Volume: theory against experiment

C5H12N2S (P21/c): calculated: DFT-LDA 7.908 Å³/atom; r2SCAN+D4 8.88 Å³/atom; HSE06+D3(BJ) 8.943 Å³/atom | lab: 9.82 Å³/atom (293 K, diffraction)
K2Gd2Sb2Se9 (C2/m): calculated: r2SCAN+rVV10 27.82 Å³/atom | lab: 28.18 Å³/atom (diffraction)
Hg4SiSe6 (Cc): calculated: r2SCAN+rVV10 26.29 Å³/atom | lab: 25.87 Å³/atom (diffraction)
NaSi2N3 (Cmc21): calculated: r2SCAN meta-GGA 10.54 Å³/atom; GGA-PBE 10.79 Å³/atom; GGA-PBEsol 10.63 Å³/atom; DFT-LDA 10.35 Å³/atom; optB88-vdW 10.87 Å³/atom | lab: 10.59 Å³/atom (293 K, diffraction)